Formula, Symmetry, Case, Theory, Remark, Result, experimental value
Ba4As2O, I4mm, "(100) surface, 7.6 Å film", r²SCAN, -, vacuum work function 2.5 eV, -
cubic ZnPdRhY(110) surface, F4̄3m, 9.1-Å-thick slab, optB86b-vdW, -, vacuum work function 3.7 eV, -
hexagonal BiTiSe₂, P6̄m2, "neutral bismuth vacancy, 36-atom cell, μ_i = μ_i(pure element)", LDA, doubtful: it includes the strain energy of another functional's geometry, ΔE_f 0.8 eV, -
monoclinic ordered Hf₀.₈Ti₀.₂S₀.₂Se₁.₈, Cm, -, r2SCAN+D3(BJ), doubtful, CBM effective mass 0.62 m0, -
orthorhombic Co₃Mo₂Si₄(010) surface, Imm2, 11.6-Å-thick slab, r²SCAN, -, specific surface energy 2.4 J m⁻², -
monoclinic In₂Zn₄Zr₃(010) surface, C2/m, 4.4-Å-thick slab, HSE, -, density of states within about 0.2 eV of the Fermi energy 0.784 states/eV per atom, -
monoclinic MnCa₂SbO₆, C2/m, -, r²SCAN, not the ground state, maximum site-projected spin moment 3.434 μ_B, -
monoclinic TiInTlF₆, Cm, "neutral fluorine vacancy (site 3 of 4), 36-atom cell, μ_i = μ_i(pure element)", r²SCAN, -, ΔE_f 5.0 eV, -
monoclinic ordered PbS₀.₆Se₀.₄(100) surface, C2/m, 12.2-Å-thick slab, EV93, -, conduction band minimum below the vacuum level 3.3 eV, -
tetragonal SnZn₂Se₄, P4̄2m, "neutral zinc vacancy, 28-atom cell, μ_i = μ_i(pure element)", GGA-PBEsol, -, ΔE_f 2.9 eV, -
orthorhombic ordered Hf₀.₅Ti₀.₅SiO₄(001) surface, Immm, 9.6-Å-thick slab, r²SCAN, -, conduction band minimum below the vacuum level 6.0 eV, -
orthorhombic SnPd₂Ca(010) surface, Pmmn, 10.2-Å-thick slab, GGA-PBEsol, -, vacuum work function 4.0 eV, -
rhombohedral PtNa₂I₆, R3̄, "two-dimensional crystal, 2-layer slab", optB86b-vdW, -, ionization potential 6.4 eV, -
monoclinic ordered Ga₀.₆Al₀.₄As₀.₆P₀.₂Sb₀.₂, C2, -, r²SCAN, -, formation energy -0.4 eV atom⁻¹, -
tetragonal YOCl, P4/nmm, "(100) surface, 9.7 Å film", HSE06@PBE, -, ionization potential 7.1 eV, -
orthorhombic SnMgSr(001) surface, Pnma, 17.5-Å-thick slab, HSEsol, -, ionization potential 2.4 eV, -
monoclinic HgBa₂O₃, C2/c, -, HSE, -, density ρ 7.386 g/cm3; mean nearest-neighbour distance 2.329 Å; lattice parameter along the a axis 6.267 Å; unit-cell edge length b 11.81 Å; c 12.75 Å; lattice parameter β (conventional cell) 94.18 °, -
Ca2RuZn6, P-3m1, "(0001) surface, 17.4 Å film", HISS, -, computed electronic band gap 0.0 eV, -
hexagonal NiCa₆As₂(101̄0) surface, P6̄2m, 13.6-Å-thick slab, LDA, doubtful: it includes the strain energy of another functional's geometry, specific surface energy 0.6 J m⁻², -
tetragonal W₂Ti, I4/mmm, -, TASK, -, density of states within about 0.2 eV of the Fermi energy 0.908 states/eV per atom; mean Fermi velocity ⟨v_F⟩ 4.566 10⁵ m/s, -
Ta4MoS3Se7, Cm, "As substituting for S (site 3 of 3), 1 in 9", rev-vdW-DF2, -, density of states within about 0.4 eV of the Fermi energy 0.550 states/eV per atom, -
12H-cadmium(II) iodide, P3̄m1, "two-dimensional crystal, 1-layer-thick film", LDA, -, computed minimum direct band gap 2.520 eV, "CdI2 (P63mc): smallest direct gap 3.8 eV (at an unstated temperature, by optical reflectivity, on a single crystal)"
monoclinic K₂HSBr(010) surface, P2₁/m, 12.0-Å-thick slab, HSE, -, ionization potential 5.5 eV, -
BaHgSnS4, Ama2, "Nb substituting for Sn, 1 in 4", PBE0, "doubtful: a hybrid seldom loses a moment, so this one has probably kept a false state from its start", computed largest spacing between adjacent energy levels near the Fermi level 1.926 eV; computed gap between the highest occupied and lowest unoccupied levels 0.000 eV; total spin moment per cell 0.000 μ_B; maximum site-projected spin moment 0.000 μ_B, undoped BaHgSnS4 (Ama2): band gap 2.77 eV (powder)